{"formula": "CoCdSeTe", "sg": "Cm", "xc": "PET-OMat-S (machine-learned potential)", "bulk modulus [GPa]": 37}
{"formula": "NiPtRu2", "sg": "C2/m", "xc": "MACE-MPA-0 (machine-learned potential)", "bulk modulus [GPa]": 258}
{"formula": "Zn3SeTe2", "sg": "P3m1", "xc": "PBEsol+D3", "bulk modulus [GPa]": 58}
{"formula": "Co2CeGeSi", "sg": "I4mm", "xc": "MACE-MPA-0 (machine-learned potential)", "bulk modulus [GPa]": 120}
{"formula": "PbSe", "sg": "Fm-3m", "case": "pressurized to 4 GPa", "xc": "PBE", "bulk modulus [GPa]": 64, "expt.": "PbSe (clausthalite, Fm-3m) at ambient pressure: bulk modulus = 54 GPa"}
{"formula": "GaSc4N5", "sg": "C2/m", "xc": "PET-MAD-S 1.6 (machine-learned potential)", "bulk modulus [GPa]": 203}
{"formula": "CuAgI2", "sg": "P3m1", "xc": "SevenNet-l3i5+D3(BJ) (machine-learned potential)", "bulk modulus [GPa]": 36}
{"formula": "Au3Hf", "sg": "R-3m", "xc": "PET-OMat-S (machine-learned potential)", "bulk modulus [GPa]": 141}
{"formula": "Co", "sg": "Fm-3m", "xc": "EAM (force field)", "bulk modulus [GPa]": 176, "expt.": "bulk modulus = 187 GPa (fcc)"}
{"formula": "NiAs-type RhTe", "xc": "PBEsol", "bulk modulus [GPa]": 146}
{"formula": "Cd2SSe", "sg": "R-3m", "xc": "PET-MAD-S 1.6 (machine-learned potential)", "bulk modulus [GPa]": 73}
{"formula": "PbNbS2", "sg": "P63/mmc", "xc": "LDA", "bulk modulus [GPa]": 86}
{"formula": "rock-salt CdTe", "sg": "Fm-3m", "xc": "LDA", "bulk modulus [GPa]": 62, "expt.": "bulk modulus = 68.7 GPa (6-coordinate, high-pressure phase)"}
{"formula": "CdHg4SeTe4", "sg": "R3m", "xc": "Stillinger-Weber (force field)", "bulk modulus [GPa]": 44}
{"formula": "NiPdCoFe", "sg": "Pmmm", "xc": "SevenNet-0 (machine-learned potential)", "bulk modulus [GPa]": 140}
{"formula": "zinc-blende HfC", "sg": "F-43m", "xc": "WC", "bulk modulus [GPa]": 169, "expt.": "HfC (Fm-3m): bulk modulus = 241 GPa (298 K)"}
{"formula": "Mg2GeSiO6", "sg": "R3", "xc": "rigid-ion Morse (force field)", "bulk modulus [GPa]": 194}
{"formula": "cubic double perovskite InCs2SbBr6", "xc": "PBE", "bulk modulus [GPa]": 20}
{"formula": "SnTe", "sg": "R-3m", "case": "in the GeTe lattice", "xc": "PET-MAD-S 1.6 (machine-learned potential)", "bulk modulus [GPa]": 76, "expt.": "unstrained SnTe (rock-salt, Fm-3m): bulk modulus = 42 GPa"}
{"formula": "Ni", "sg": "Fm-3m", "xc": "PBE", "bulk modulus [GPa]": 200, "expt.": "bulk modulus = 177.3 GPa (293 K, unmagnetised, soft)"}
{"formula": "Ta", "sg": "Im-3m", "xc": "WC", "bulk modulus [GPa]": 209, "expt.": "bulk modulus = 196.3 GPa (bcc, polycrystal, 298 K)"}
{"formula": "TiSiC2", "sg": "R3m", "xc": "PBE", "bulk modulus [GPa]": 180}
{"formula": "Cu3Co3OsNb", "sg": "P-4m2", "xc": "SevenNet-l3i5 (machine-learned potential)", "bulk modulus [GPa]": 189}
{"formula": "α-Fe", "xc": "r2SCAN", "bulk modulus [GPa]": 182, "expt.": "bulk modulus = 166.4 GPa (body-centered cubic, ultrasonic)"}
{"formula": "MgSiN2", "sg": "R3m", "xc": "MACE-MPA-0 (machine-learned potential)", "bulk modulus [GPa]": 141, "expt.": "MgSiN2 (Pna21): bulk modulus = 184 GPa (powder)"}
{"formula": "Au2CoIn", "sg": "P3m1", "xc": "SevenNet-l3i5 (machine-learned potential)", "bulk modulus [GPa]": 126}
{"formula": "Ni7Pt2Fe3", "sg": "Pmmm", "xc": "EAM (force field)", "bulk modulus [GPa]": 180}
{"formula": "simple cubic Se", "xc": "revPBE+D3(BJ)", "bulk modulus [GPa]": 82, "expt.": "Se (P3121): bulk modulus = 9 GPa"}
{"formula": "NbFeBa2O6", "sg": "P4/mmm", "xc": "CHGNet 0.3.0 (machine-learned potential)", "remark": "not the ground state", "bulk modulus [GPa]": 130}
{"formula": "ScInO3", "sg": "Pm-3m", "xc": "PBE", "bulk modulus [GPa]": 124}
{"formula": "V3CdN", "sg": "Pm-3m", "xc": "SevenNet-0 (machine-learned potential)", "bulk modulus [GPa]": 211}
{"formula": "TiHfC2", "sg": "P4/mmm", "xc": "PBE", "bulk modulus [GPa]": 240}